With DFT-PBEsol, we obtain for C$_3$Si (space group P3m1, trigonal) an atomic volume of 8.1 A^3/atom.

With PET-MAD-S 1.6 (machine-learned potential), we obtain for AlIn2GaO6 (space group R3) an atomic volume of 10.8 A^3/atom.

Calculations on ordered In$_{1.5}$Ga$_{0.5}$O$_3$ (space group R32, rhombohedral) (+0.75% equibiaxial strain in (10$\bar{1}$0)) with PET-OMat-S (machine-learned potential) yield an atomic volume of 12.5 A^3/atom.

With DFT-PBE, we obtain for germanium dioxide (space group Pa$\bar{3}$, cubic) an atomic volume of 9.0 A^3/atom. In experiments on GeO2 (P42/mnm), the volume is 9.21 Å³/atom (diffraction).

With PET-OMat-S (machine-learned potential), we obtain for HfCoSi (space group F-43m) (-0.75% biaxial strain in the (110) plane) an atomic volume of 16.0 A^3/atom.

Calculations on SnGeSi (space group P3m1, trigonal) (-2.4% [0001] uniaxial strain) with DFT (r2SCAN) yield an atomic volume of 25.4 A^3/atom.

Calculations on B$_2$AsSb (space group P3m1, trigonal) (-2.4% equibiaxial strain in (0001)) with DFT-PBEsol yield an atomic volume of 15.1 A^3/atom.

With SevenNet-0 (machine-learned potential), we obtain for ordered NiGe$_{0.25}$Si$_{0.75}$ (space group Pm, monoclinic) (+1% [010] uniaxial strain) an atomic volume of 12.6 A^3/atom.

Calculations on TiTaRu2 (space group P4/mmm) with DFT (r2SCAN) yield an atomic volume of 15.0 A^3/atom.

Calculations on Hf2ZrWSi4 (space group Pmm2) with PET-MAD-S 1.6 (machine-learned potential) yield an atomic volume of 17.1 A^3/atom.

Calculations on ScAu2 (space group I4/mmm) with PET-OMat-S (machine-learned potential) yield an atomic volume of 18.7 A^3/atom.

With Stillinger-Weber (force field), we obtain for Zn4Te3S (space group P-43m) (-2.4% biaxial strain in the (001) plane) an atomic volume of 25.6 A^3/atom.

Calculations on Hg$_2$Cd$_2$O$_3$S (space group P4/mmm, tetragonal) with MACE-MPA-0 (machine-learned potential) yield an atomic volume of 16.5 A^3/atom.

With DFT (r2SCAN), we obtain for KBiZr$_2$O$_6$ (space group C2/m, monoclinic) (+1.5% equibiaxial strain in (010)) an atomic volume of 18.6 A^3/atom.

With SevenNet-0 (machine-learned potential), we obtain for scandium chromite (space group P4mm, tetragonal) (under an applied pressure of 6 GPa) an atomic volume of 11.2 A^3/atom.

With PET-OMat-S (machine-learned potential), we obtain for Hf2Mo2N3 (space group R3m) an atomic volume of 12.3 A^3/atom.

Calculations on cubic PbTiO3 (space group Pm-3m) with DFT-PBE yield an atomic volume of 12.5 A^3/atom. As measured, PbTiO3 (P4mm) has a volume of 12.63 Å³/atom (diffraction).

With optB88-vdW, we obtain for fcc titanium (+3% equibiaxial strain in (110)) an atomic volume of 17.7 A^3/atom. In the lab, unstrained Ti (P63/mmc) shows a volume of 17.66 Å³/atom (diffraction).

Calculations on Ba$_8$Bi$_4$OH$_2$ (space group I4/mmm, tetragonal) with MACE-MPA-0 (machine-learned potential) yield an atomic volume of 36.5 A^3/atom.

Calculations on tetragonal tungsten disilicide (space group I4/mmm, tetragonal) with PET-OMat-S (machine-learned potential) yield an atomic volume of 13.7 A^3/atom. Experimentally, it has a volume of 13.48 Å³/atom (diffraction).

With PBE+D4, we obtain for BaMgSe$_2$ (space group R$\bar{3}$m, rhombohedral) (under an applied pressure of 2 GPa) an atomic volume of 26.4 A^3/atom.

Calculations on ThSbTe (space group P4/nmm, tetragonal) (-1% equibiaxial strain in (100)) with DFT-PBEsol yield an atomic volume of 28.7 A^3/atom.

Calculations on TaCoCu (space group Imma, orthorhombic) with EAM (force field) yield an atomic volume of 13.2 A^3/atom.

Calculations on InB$_2$AsSb$_2$ (space group I$\bar{4}$m2, tetragonal) with DFT (LDA) yield an atomic volume of 21.0 A^3/atom.